First-principles data

Calculations on monoclinic Ca₂LaNbO₆ [C2/m] with SevenNet-0 (machine-learned potential) yield an enthalpy of formation of -3.0 eV atom⁻¹.
Calculations on SrGa3Si [I4mm] with PET-MAD-S 1.6 (machine-learned potential) (remark: without LO-TO splitting) yield a highest-frequency Γ mode without LO–TO splitting of 301 cm-1.
Calculations on orthorhombic AlGa₃C₂O₂ [Fmm2] with PBEsol (remark: doubtful) yield an orientationally averaged effective hole mass (harmonic average) of 0.607 m₀.
Calculations on Fr2NbOF5 [I4mm] with HSE06 yield a computed VBM–CBM gap of 6.3 eV.
Calculations on rhombohedral LiLuSi₂O₆ [R-3] with HSE06 yield a computed VBM–CBM gap of 6.5 eV.
With PBEsol, we obtain for tetragonal ZrCoNiSi₂ [I-4m2] (uniaxial strain ∥ [001]: +2%, transverse dimensions constant) (remark: without LO-TO splitting) a highest-frequency Γ mode without LO–TO splitting of 446 cm-1.
With PBEsol, we obtain for orthorhombic CoNi₃Cu₂Sn₂ [Fmmm] a DOS within ~0.2 eV of E_F of 0.446 states/eV per atom.
With r²SCAN, we obtain for trigonal InGaTe [P3m1] (under uniaxial strain of +2% in the [0001] direction) a DOS within ~0.2 eV of E_F of 0.312 states/eV per atom, a mean magnitude of the group velocity on the Fermi surface of 8.521 10⁵ m/s, a ΔE vs. the undeformed cell of 1.210 meV per atom and a σ (uniaxial, tension positive) of 0.606 GPa.
Calculations on tetragonal TiSi₂C₃ [I-4m2] with HSE06 yield a computed lowest direct band-gap energy E_dir of 1.698 eV.
Calculations on KLiMgS2 [I-4m2] with MACE-MPA-0+D3(BJ) (machine-learned potential) yield a G_H of 14.83 GPa, an E_Hill of 37.83 GPa, an elastic stiffness coefficient c11 of 70.39 GPa, an elastic stiffness coefficient c12 of 6.93 GPa, an elastic stiffness coefficient c13 of 12.33 GPa and an elastic stiffness coefficient c33 of 50.21 GPa.
Calculations on rhombohedral Ga₂S₂Te [R3m] (at the lattice parameters of Sb₂S₂Te) with MGGAC yield a computed VBM–CBM gap of 0.2 eV.
Calculations on RuIr2 [P-3m1] with PBEsol+SOC yield a computed VBM–CBM gap of 0.0 eV.
With B1WC, we obtain for rhombohedral BAs (boron monoarsenide) [R-3m] a computed VBM–CBM gap of 1.0 eV. As measured, BAs (cubic (zinc blende), F-43m) has a band gap of 1.82 eV (single crystal, 300 K, UV-visible absorption).
With HSE12, we obtain for trigonal PbHgS₂ [P3m1] (remark: doubtful) an orientationally averaged effective hole mass (harmonic average) of 0.807 m₀.
Calculations on Sb2Ti4O11 [C2/m] with r²SCAN yield an orientationally averaged effective hole mass (harmonic average) of 2.434 m₀.
Calculations on orthorhombic TaNbCo₄B₄ [Cmmm] with HSE06 yield a computed VBM–CBM gap of 0.0 eV.
With HSE03, we obtain for tetragonal VRu₂Zn [P4/mmm] (under uniaxial strain of -0.5% in the [110] direction) (remark: without LO-TO splitting) a highest-frequency Γ mode without LO–TO splitting of 296 cm-1.
Calculations on orthorhombic Pb₄SSeTe₂ [Pmm2] with LC-ωPBE yield a computed lowest direct band-gap energy E_dir of 4.557 eV.
With PBEsol, we obtain for MoAu2Cu [P4mm] a softest optical mode frequency at q = 0 (negative if unstable) of 60.98 cm-1.
Calculations on monoclinic In₂Al₂N₃Sb [C2] with PET-OMAD-S (machine-learned potential) yield an enthalpy of formation of -0.3 eV atom⁻¹.
With PBEsol, we obtain for monoclinic HfSn₃S₆Se₂ [C2/m] (remark: doubtful: the gap is so narrow that the bands may be inverted) an orientationally averaged effective hole mass (harmonic average) of 0.713 m₀.
Calculations on monoclinic InAl₃P₂SbAs [Cm] with r²SCAN yield an orientationally averaged effective hole mass (harmonic average) of 0.305 m₀, a highest Γ-point phonon frequency of the simulation cell of 389.8 cm-1 and a mixing energy relative to InAl₃P₂Sb₂ and InAl₃P₂As₂ in the Cmm2 structure of 12.47 meV per atom.
With HSE06, we obtain for cubic CoPt₇ [Fm-3m] (remark: doubtful) a softest optical mode frequency at q = 0 (negative if unstable) of 80.61 cm-1.
Calculations on monoclinic GaBAl₄N₆ [Cm] with RPA@r2SCAN yield an enthalpy of formation of -1.2 eV atom⁻¹.
With PBEsol, we obtain for orthorhombic V₂CrCo₆Al₃ [Immm] a mixing energy relative to CrCo₂Al and VCo₂Al in the Fm-3m structure of -9.233 meV per atom, a Voigt-Reuss-Hill Poisson ratio ν_VRH of 0.285, an isotropic aggregate V_P of 7.097 km/s, a shear sound speed (polycrystalline) of 3.892 km/s and a Debye temperature from elastic constants of 573.8 K.
Calculations on cubic LiNbFeSn [F-43m] with HSE06 yield a lattice parameter a of 6.076 Å, a ρ_calc of 8.124 g/cm^3, an average nearest-neighbor distance of 2.631 Å and a mean interatomic distance between iron and its 8 nearest neighbouring atoms of 2.631 Å.
With r2SCAN+SOC, we obtain for BaPtAuIn [R3m] a volume per atom of 27 Å³ per atom.
Calculations on tetragonal BiSeO [I4/mmm] (under uniaxial strain of +1% in the [001] direction) with PBEsol+D3 yield a ΔE vs. the undeformed cell of 0.653 meV per atom and a σ (uniaxial, tension positive) of 1.026 GPa.
Calculations on rhombohedral Al₇P₂As₃Sb₂ [R3m] (-1.5% biaxial strain parallel to (10-10)) with r²SCAN yield a computed VBM–CBM gap of 0.4 eV.
Calculations on monoclinic NbSi₄GeC₄ [Cm] with r²SCAN yield a softest optical mode frequency at q = 0 (negative if unstable) of 115.0 cm-1.
With PBEsol, we obtain for trigonal Sc₃Zn₂Ge [P-3m1] (remark: without LO-TO splitting) a highest-frequency Γ mode without LO–TO splitting of 251 cm-1.
With r2SCANh+SOC, we obtain for orthorhombic YCuSnS₃ [Ama2] a computed VBM–CBM gap of 2.0 eV.